DFT results

cubic MnGa4 intermetallic (Im-3m), +1% isotropic strain within the (110) plane by PBEsol (remark: not the ground state) => volume 17 A^3/atom
rhombohedral iron zinc lead oxide FeZnPb2O6 (R3), under uniaxial strain of +3% in the [0001] direction by PET-OMat-S (machine-learned potential) => energy difference ΔE with respect to the unstrained lattice 4.776 meV per atom, tension-positive uniaxial stress 3.951 GPa
monoclinic lanthanum zinc platinum oxide La2ZnPtO6 (C2/m) by MACE-MPA-0 (machine-learned potential) => Hill-averaged shear modulus GH 31.18 GPa, polycrystalline Young's modulus (Hill) 87.03 GPa, VRH Poisson's ratio 0.396, vL (polycrystal) 4.728 km s⁻¹, vt (polycrystal) 1.964 km s⁻¹, θD from elastic constants 281.1 K
tetragonal AuAg4 intermetallic (I4/mmm) by r2SCAN => calculated Eg 0.0 eV
rhombohedral copper selenide CuSe (R3m) by PBEsol+D3(BJ) => volume 19 A^3/atom; vs lab value: CuSe (P63/mmc): volume 19.31 Å³/atom (diffraction)
ScCuO3 (Pbcm) by r2SCAN => crystallographic density Dx 4.869 g/cm3, mean NN distance 1.881 Å, lattice parameter along the a axis 3.467 Å, b-axis lattice constant 12.01 Å, lattice constant c 5.129 Å, mean bond length between the Sc site and its 8 nearest neighbours 2.261 Å
cubic manganese cobalt germanide MnCo2Ge (Fm-3m) by PBEsol => ΔEf -0.3 eV/atom; vs lab value: formation enthalpy -126.4 kJ/mol (powder, 298 K, high-temperature direct synthesis calorimetry)
tetragonal Mn2AlPt intermetallic (P4/mmm) by r2SCAN (remark: not the ground state) => crystallographic density Dx 9.549 g/cm3, mean NN distance 2.694 Å, lattice parameter along the a axis 3.810 Å, lattice constant c 3.976 Å, mean bond length between the Pt site and its 12 nearest neighbours 2.734 Å